Calculated properties

When TaNb2Co2Mo (#65) (in the TaNb2W2Mo lattice) is calculated with r²SCAN, the theoretical energy gap is 0.0 eV.
When Ga2Al2N3As (Cmm2) is calculated with M11-L, the theoretical energy gap is 0.4 eV.
We ran HSE06 on α-germanium monotelluride ((0001) in-plane biaxial strain of -0.5%) and found that its theoretical energy gap is 0.7 eV. When unstrained GeTe (R3m) is measured, the optical gap is 0.8 eV (crystalline, approximate absorption edge, probably Burstein-shifted above the true gap).
We ran HSE06 on RuCoNiAl3 (#99) (+2% biaxial strain in (110), no Poisson relaxation) and found that its theoretical energy gap is 0.0 eV.
We ran HISS on Au3SnSb2 (#69) and found that its theoretical energy gap is 0.0 eV.
We ran HSE06 on Al2SeSTe (#9) (in the Ga2SeSTe lattice) and found that its theoretical energy gap is 3.4 eV.
When NiLi3 (#123) (in the NiAu3 lattice) is calculated with r²SCAN, the theoretical energy gap is 0.0 eV.
We ran HSE06 on HfZrCN (#109) and found that its theoretical energy gap is 0.0 eV.
When MgHg2ZnS4 (#121) is calculated with HSE06, the theoretical energy gap is 1.8 eV.
When AlN (aluminum nitride) (uniaxially strained by +1% along [0001]) is calculated with DD-r²SCANH, the theoretical energy gap is 6.5 eV. When unstrained AlN (2H, P63mc) is measured, the band gap is 6.2 eV (300 K).
When InBiO3 (#148) is calculated with SCAN0, the theoretical energy gap is 3.8 eV.
When TiSiO4 (titanium orthosilicate) (#88) (in the ZrSiO4 lattice) is calculated with HSE06, the theoretical energy gap is 3.8 eV.
We ran B3LYP on SrMg2As2 (#164) (in the SrMg2P2 lattice) and found that its theoretical energy gap is 2.5 eV.
When Ag5Sn (P-62m) (+1% biaxial strain in the (0001) plane) is calculated with HSE06, the theoretical energy gap is 0.0 eV.
We ran DD-r²SCANH on InGaY2N4 (R3m) (+1.2% uniaxial strain along [11-20]) and found that its theoretical energy gap is 1.9 eV.
We ran DD-r²SCANH on Y2ScCu3O6 (#12) and found that its theoretical energy gap is 4.3 eV.
When V4I3Br5 (#8) is calculated with evGW0@r²SCAN (remark: not the ground state; doubtful: the step to a band edge, which was taken from another method's bands, may not hold here), the theoretical energy gap is 3.9 eV.
We ran HISS on InHBr (#71) and found that its theoretical energy gap is 2.1 eV.
When Ba8CuAu3 (C2/m) is calculated with HSEsol+SOC, the theoretical energy gap is 0.0 eV.
We ran HSE06 on Ca4BiTe2Br (I4/mmm) (at 1.5 GPa) and found that its theoretical energy gap is 1.7 eV.
When Rb2KTcO4 (#82) (pressurized to 2.5 GPa) is calculated with r²SCAN0, the theoretical energy gap is 3.3 eV.
When CuRhO2 (#194) is calculated with M05-2X, the theoretical energy gap is 5.8 eV. Experimentally, CuRhO2 (R-3m) has an optical gap of 1.9 eV (roughly, at an unstated temperature, by diffuse reflectance, on a powder).
When Cd4Zn2Se5Te (P3m1) (at 1 GPa) is calculated with WC, the theoretical energy gap is 0.0 eV.
We ran HSE06 on SrNiSi (P4/nmm) (+1% biaxial strain in the (001) plane, other dimensions held) and found that its theoretical energy gap is 0.0 eV.
When wolframite-type scandium tantalate (uniaxially strained by -2% along [100]) is calculated with revPBE0+SOC, the theoretical energy gap is 6.5 eV.
We ran HSE06 on K2HgSiSe4 (#121) and found that its theoretical energy gap is 2.7 eV.
When ZrTiPd (#107) is calculated with HSE06, the theoretical energy gap is 0.0 eV.
When Y2RuSi (#38) is calculated with PBEsol+DMFT, the theoretical energy gap is 0.0 eV.
We ran HSE06 on wurtzite ZnTe (P63mc) and found that its theoretical energy gap is 2.3 eV. In experiments on ZnTe (P63mc), the band gap is 2.3 eV (nanostructure, micro-photoluminescence of single nanowires at room temperature).
We ran SOGGA on Ca2MnN2 (#12) (remark: not the ground state) and found that its theoretical energy gap is 0.0 eV.
We ran r²SCAN on NaCuHgHfSSe3 (#1) and found that its theoretical energy gap is 0.6 eV.
We ran r²SCAN on Li5Ga4 (#164) and found that its theoretical energy gap is 0.0 eV.